DFT results

When triclinic bismuth orthotantalate is calculated with r2SCANh, the theoretical largest eigenvalue gap in the neighborhood of the Fermi level is 4.152 eV and the theoretical highest occupied to lowest unoccupied eigenvalue gap is 4.152 eV. When it is measured, the band gap is 3.06 eV (powder, UV-vis diffuse reflectance).
We ran DFT-PBEsol on Sn substituting for Al in Ta4NiAl [P4/mcc] (1 in 4) and found that its ΔE_sub is 0.7 eV.
We ran DFT (r2SCAN) on a neutral In vacancy defect (site 1 of 8) in In₈P₇Sb [R3m] (48-atom cell, from the pure elements) and found that its E_f is 4.4 eV.
We ran hybrid DFT (HSE06) on In3BiTe [P21/m] (remark: doubtful: it includes the strain energy of another functional's geometry) and found that its heat of formation is -0.1 eV per atom.
We ran MACE-MPA-0 (machine-learned potential) on a neutral Co antisite on the Ni site in NiCo₃Fe₄ [Pmmm] (32-atom cell, from the pure elements) and found that its E_f is -0.3 eV.
When the (110) surface of Ti2FePtSb2 [I-42d] (6.4 Å film) is calculated with DFT (r2SCAN), the ionization energy is 4.4 eV.
When CuIrBa₂S₄O₂ [C2/m] is calculated with MACE-MPA-0 (machine-learned potential), the average volume per atom is 21 Å³/atom.
We ran DFT (r2SCAN) on a neutral B vacancy defect (next to 4 N) in B₃N₂As [I4̄m2] (30-atom cell) and found that its average displacement of first-nearest-neighbor atoms away from the defect site is 0.270 Å and its largest atomic shift in the host crystal is 0.277 Å.